Computed values

HSE06@PBE run on Li2AgSb (Cmcm), +2.4% biaxial strain in the (001) plane finished: theoretical lowest direct bandgap = 0.705 eV
LDA run on rock-salt PbSe (Fm-3m) finished: volume per atom = 27.0 Å³ per atom; vs measured: volume 28.67 Å³/atom (298 K, diffraction)
MS2 run on hafnium titanium nitride HfTi5N6 (P2/m) finished: volume per atom = 9.8 Å³ per atom
PBEsol run on KI (Fm-3m), -0.5% uniaxial strain along [110] finished: energy relative to the unstrained structure = 0.042 meV/atom, uniaxial stress (tension positive) = -0.057 GPa
PBE run on cubic Rb2SiF6, +1% uniaxial strain along [001] finished: static dielectric constant ε_0 = 6.0
PET-OMat-S (machine-learned potential) run on double perovskite Ba2LaIrO6 (R-3), +2.4% biaxial strain in the (0001) plane, other dimensions held finished: energy relative to the unstrained structure = 14.99 meV/atom, mean in-plane stress σ_∥ (positive = tensile) = 5.831 GPa
PBE run on sodium lithium nickel oxide NaLiNi2O4 (C2/m) finished: enthalpy of formation = -1.20 eV per atom
r²SCAN run on Sr2ZrTiO6 (I4/m), +1% uniaxial strain along [001] (remark: without LO-TO splitting) finished: maximum zone-center phonon frequency (no LO-TO splitting) = 812 cm^-1
MEAM (force field) run on wurtzite AlN, -1% uniaxial strain along [0001] finished: energy relative to the unstrained structure = 0.776 meV/atom, uniaxial stress (tension positive) = -2.336 GPa
PBE0 run on portlandite CaH2O2, +1.5% biaxial strain in the (0001) plane, other dimensions held finished: theoretical band-gap energy = 6.60 eV
PET-MAD-S 1.6+D3(BJ) (machine-learned potential) run on ordered W0.25Mo0.75S2 (Pmm2), -0.75% biaxial strain in the (010) plane finished: volume per atom = 17.6 Å³ per atom
MS2 run on B1 YAs finished: volume per atom = 24.4 Å³ per atom; vs measured: volume 24.21 Å³/atom (diffraction)
PBEsol run on ruthenium tantalum oxide RuTaO4 (Cmmm), at 15 GPa finished: volume per atom = 10.5 Å³ per atom
AM05 run on GeS (R3m), +1.5% biaxial strain in the (0001) plane finished: volume per atom = 20.2 Å³ per atom; vs measured: unstrained GeS (Pnma): volume 20.54 Å³/atom (diffraction)
GW (G₀W₀@PBE) run on cubic perovskite SrHfO3 finished: theoretical lowest direct bandgap = 5.939 eV; vs measured: SrHfO3 (Pnma): band gap 6.1 eV (film, spectroscopic ellipsometry)
r²SCAN run on silver chromium zirconium sulfide AgCrZrS4 (P2/m) finished: theoretical band-gap energy = 0.68 eV
PBE run on GeHf2N4 (I-42d) finished: lowest zone-center optical phonon frequency (negative if imaginary) = 72.26 cm^-1, average ε_∞ = 7.549, directionally averaged long-wavelength refractive index = 2.748
PBE run on AgPd6AuSn4 (P-3m1), at 6 GPa finished: volume per atom = 17.1 Å³ per atom
LDA run on VWN2Se2 (P4/mmm), +3% biaxial strain in the (001) plane (remark: doubtful: the average over energy may be far from the value at the Fermi level itself, and can even change the other way) finished: electronic DOS in a window of about ±0.2 eV centered on the Fermi energy = 0.758 states/eV per atom, spin polarisation in the vicinity of the Fermi level = 7.76 %
SevenNet-0 (machine-learned potential) run on L12 Pt3Mn (Pm-3m) finished: volume per atom = 15.2 Å³ per atom; vs measured: volume 14.80 Å³/atom (diffraction)
PBEsol run on HfSi2N4 (P21/m) (remark: doubtful) finished: electron effective mass = 0.95 m0
HSE06 run on MgSc2GeO6 (P21/c) finished: theoretical lowest direct bandgap = 6.353 eV
PBEsol run on beta-Si3N4, +2.25% biaxial strain in the (11-20) plane finished: harmonic mean of the directional hole effective masses = 0.999 m0, energy relative to the unstrained structure = 14.96 meV/atom, mean in-plane stress σ_∥ (positive = tensile) = 10.02 GPa
LAK run on Ag3Sn intermetallic (Fm-3m) (remark: doubtful: it includes the strain energy of another functional's geometry) finished: enthalpy of formation = 0.19 eV per atom; vs measured: Ag3Sn (ε, Pmmn): formation enthalpy -16.7 kJ/mol (298 K, nominal composition Ag0.744Sn0.256, tin solution calorimetry)
PBE+D3(BJ) run on Ag3CuIn8 intermetallic (C222) finished: electronic DOS in a window of about ±0.4 eV centered on the Fermi energy = 0.374 states/eV per atom
SCAN run on hafnium tin oxide HfSn3O8 (Cmmm), at 3 GPa finished: harmonic mean of the directional hole effective masses = 0.979 m0
LDA run on h-BN (P63/mmc), +3.6% shear strain between [1-100] and [11-20] finished: theoretical band-gap energy = 3.37 eV; vs measured: unstrained BN (hexagonal, P63/mmc): band gap 5.8 eV (direct)
PBEsol run on Ag5CuSn2 (Pmm2), -0.75% uniaxial strain along [100] finished: volume per atom = 17.4 Å³ per atom
PBEsol run on zirconium tantalum carbide ZrTa2C3 (P-3m1) finished: electronic DOS in a window of about ±0.2 eV centered on the Fermi energy = 0.285 states/eV per atom, directionally averaged bare plasma frequency = 6.296 eV, bare in-plane plasma frequency ω_p,ab = 6.259 eV, Drude plasma energy ħω_p along the c axis = 6.371 eV, ⟨ρλ⟩ (orientational average) = 9.954 10⁻¹⁶ Ω m², ρ_0λ within the basal plane = 10.07 10⁻¹⁶ Ω m²
PBE run on Fe2Pt3Ni3 intermetallic (Cmmm), -3% uniaxial strain along [010] finished: a-axis length = 7.670 Å, unit-cell edge length b = 7.379 Å, c-axis length = 3.691 Å, crystallographic density D_x = 13.88 g/cm³, nearest-neighbor distance averaged over all atoms = 2.585 Å, shortest Pt nearest-neighbour distance = 2.610 Å
HSE06@PBE run on AlB7As8 (P-6m2) finished: theoretical band-gap energy = 0.91 eV
PBEsol run on Mg3Se2S (Cmc21), +1.5% biaxial strain in the (010) plane finished: theoretical lowest direct bandgap = 2.698 eV